δ-Ce11O20: calculated and measured properties

Volume. Calculations give 14.81 Å³/atom with r2SCAN+U and 14.74 Å³/atom with r²SCAN. In the lab it is 14.75 Å³/atom (diffraction).